{"formula": "lithium copper telluride (LiCu3Te2)", "sg": "R-3m", "xc": "DFT-HSE06", "calculated Eg^dir [eV]": 1.47}
{"formula": "sulvanite Cu3NbSe4", "sg": "P-43m", "measured": "band gap 2.13 eV (optical)", "xc": "r2SCAN+rVV10", "calculated VBM–CBM gap [eV]": 1.50}
{"formula": "Na2HfO6H6", "sg": "R-3", "xc": "r2SCAN+rVV10", "enthalpy of formation [eV per atom]": -1.80}
{"formula": "half-Heusler RuZrTe", "case": "temperature: 300", "xc": "Boltzmann equation in PET-OMat, on a structure that the potential relaxed and DFT didn't", "mean phonon thermal conductivity κph at room temperature from the Peierls-Boltzmann equation with a learned interatomic potential [W/(m K)]": 17.18, "lattice contribution to the thermal conductivity at room temperature, maximum over all directions (Boltzmann transport, machine-learnt potential) [W/(m K)]": 17.18, "phonon thermal conductivity κph in the direction where it is lowest, from the Boltzmann equation with an ML potential at room temperature [W/(m K)]": 17.18, "ratio of κL along the most conductive direction to that along the least conductive at room temperature (Boltzmann transport, ML interatomic potential)": 1.00, "orientation-averaged phonon thermal conductivity at room temperature excluding phonon-isotope scattering (BTE with MLIP force constants) [W/(m K)]": 19.00, "average phonon broadening relative to mode frequency at room temperature from the BTE with a machine-learning force field [%]": 0.3}
{"formula": "Ga2BAs2O8(AsO4)", "sg": "C2", "xc": "DFT-HSE06", "cell volume per atom [Å³ per atom]": 12.8}
{"formula": "NaTiON", "sg": "Pbcm", "xc": "DFT-r2SCAN", "cell volume per atom [Å³ per atom]": 12.8}
{"formula": "C2H12B10", "sg": "C2/m", "xc": "r2SCAN+rVV10", "calculated VBM–CBM gap [eV]": 6.60}
{"formula": "intermetallic Mg5TlGa2", "sg": "I4/mcm", "xc": "DFT-r2SCAN", "magnetic moment [μ_B/atom]": 0.00}
{"formula": "ordered CuGaSe1.5S0.5", "sg": "C2", "measured": "CuGaSe1.5S0.5 (alloy, I-42d): optical gap 1.67 eV (absorption)", "xc": "DFT-HSE06", "calculated Eg^dir [eV]": 1.55, "theoretical density [g cm⁻³]": 5.22, "energy relative to the most stable decomposition products [meV per atom]": 5}
{"formula": "intermetallic Dy4Rh5Bi4", "sg": "P-43m", "xc": "DFT-r2SCAN", "cell volume per atom [Å³ per atom]": 22.5}
{"formula": "SnPb3S3I2", "sg": "P3m1", "xc": "r2SCAN+rVV10", "calculated Eg^dir [eV]": 0.93}
{"formula": "MgBaAs2O7", "sg": "P2_1/c", "case": "gap: G0W0", "xc": "the Bethe-Salpeter equation (on r2SCAN's bands)", "Bethe-Salpeter binding energy Eb of the first singlet exciton [eV]": 1.030, "E(first bright exciton) − E(S1) [meV]": 23, "energy of the first non-dark singlet exciton relative to the lowest singlet [meV]": 0.000, "total oscillator strength density of the lowest-lying bright exciton [per nm³]": 0.18, "oscillator strength of the first bright exciton along its strongest polarization direction [per nm³]": 0.6, "exciton singlet–triplet splitting [meV]": 313.7}
{"formula": "Y2CaH4O2", "sg": "Imm2", "xc": "DFT-r2SCAN", "mh* along the heaviest direction [m0]": 1.07, "hole DOS mass [m0]": 0.81, "energy separation to the next band at the valence band maximum [eV]": 1.67, "minimum energy spacing between the highest and second-highest valence bands near the band edge [eV]": 1.47}
{"formula": "Ga2ZrSe4", "sg": "P-3m1", "case": "temperature: 300", "xc": "Boltzmann equation in PET-MAD, on a structure that the potential relaxed and DFT didn't", "mean phonon thermal conductivity κph at room temperature from the Peierls-Boltzmann equation with a learned interatomic potential [W/(m K)]": 9.42, "lattice contribution to the thermal conductivity at room temperature, maximum over all directions (Boltzmann transport, machine-learnt potential) [W/(m K)]": 13.92, "phonon thermal conductivity κph in the direction where it is lowest, from the Boltzmann equation with an ML potential at room temperature [W/(m K)]": 0.43, "ratio of κL along the most conductive direction to that along the least conductive at room temperature (Boltzmann transport, ML interatomic potential)": 32.58, "orientation-averaged phonon thermal conductivity at room temperature excluding phonon-isotope scattering (BTE with MLIP force constants) [W/(m K)]": 9.81, "average phonon broadening relative to mode frequency at room temperature from the BTE with a machine-learning force field [%]": 1.2}
{"formula": "zirconium telluride (ZrTe2)", "sg": "Fd-3m", "xc": "DFT-r2SCAN", "cell volume per atom [Å³ per atom]": 32.5}
{"formula": "CaNiSiN", "sg": "P4/nmm", "xc": "DFT-r2SCAN", "magnetic moment [μ_B/atom]": 0.00}
{"formula": "scandium copper oxide (Sc3CuO)", "sg": "R-3c", "xc": "r2SCAN+rVV10", "theoretical density [g cm⁻³]": 4.51, "energy relative to the most stable decomposition products [meV per atom]": -79, "atomisation energy per atom [eV per atom]": 5.43, "D(EF) [per eV per atom]": 0.15}
{"formula": "scandium gallium oxide (ScGa3O6)", "sg": "R3", "xc": "DD-r2SCANH with spin-orbit coupling", "difference between the lowest direct and fundamental band gaps (E_dir − Eg) in DD-r2SCANH [eV]": 0.13}
{"formula": "Ba2AsCl", "sg": "P6_3/mmc", "xc": "r2SCAN+rVV10", "bulk modulus [GPa]": 29}
{"formula": "WOBr3", "sg": "C2/m", "xc": "DFT-HSE06", "calculated Eg^dir [eV]": 1.15}
{"formula": "platinum tin sulfide (PtSnS)", "sg": "Pca2_1", "xc": "DFT-r2SCAN", "electron effective mass m* [m0]": 0.25}
{"formula": "potassium beryllium fluoride (K3Be2F7)", "sg": "C222_1", "xc": "DFT-HSE06", "calculated Eg^dir [eV]": 9.27}
{"formula": "nickel gallium germanide (Ni3Ga3Ge4)", "sg": "Im-3m", "xc": "DFT-r2SCAN", "cell volume per atom [Å³ per atom]": 14.9}
{"formula": "BaH(BH4)", "sg": "P63mc", "xc": "DFT-r2SCAN", "enthalpy of formation [eV per atom]": -0.52}